Simulation summary

Formula & Symmetry & Case & Functional & V/N [Å3/atom] & measured \\
\hline
trigonal Hf4In2BO & P-3m1 & - & PET-OMat-S (machine-learned potential) & 18.2 & - \\
orthorhombic Zn5SSe3Te & Imm2 & - & DFT-PBE & 24.0 & - \\
monoclinic HfNbV2O8 & C2/m & biaxial ε_∥ = +1.2%, (100) plane & DFT-PBE & 11.4 & - \\
rhombohedral LaAlO3 & - & biaxial ε_∥ = +2%, (11-20) plane & PET-OMat-S (machine-learned potential) & 11.4 & unstrained LaAlO3 (R-3c): volume = 10.85 Å³/atom (diffraction) \\
In4TeSeS2 & R3m & - & SevenNet-0+D3(BJ) (machine-learned potential) & 28.6 & - \\
tetragonal In4NPAs2 & P-42m & at 0.5 GPa & PET-MAD-S 1.6 (machine-learned potential) & 23.8 & - \\
monoclinic TaVSe5 & Pm & - & DFT (LDA) & 24.5 & - \\
monoclinic TaNbSe3 & P21/m & - & PET-OMAD-S (machine-learned potential) & 19.6 & - \\
alpha-BiB3O6 & C2 & - & MACE-MPA-0 (machine-learned potential) & 12.3 & volume = 11.13 Å³/atom (diffraction) \\
SnPb3O4 & I4mm & - & rev-vdW-DF2 & 19.8 & - \\
alpha-quartz SiO2 & P3221 & - & non-SCC DFTB (tight binding) & 12.3 & volume = 12.62 Å³/atom (diffraction) \\
orthorhombic YCuOS & Pmm2 & - & MACE-MPA-0 (machine-learned potential) & 17.2 & - \\
trigonal Al8Te4Se3S & P3m1 & - & PET-MAD-S 1.6+D3(BJ) (machine-learned potential) & 27.5 & - \\
monoclinic ordered PtGe0.25Si0.75 & Pm & - & DFT-PBE & 15.8 & - \\
Sr2RuNbO6 & I4/m & -1% biaxial strain in the (001) plane & DFT-PBE & 12.7 & - \\
hexagonal WN & P63mc & - & rVV10 & 12.1 & WN (P-6m2): volume = 10.23 Å³/atom (diffraction) \\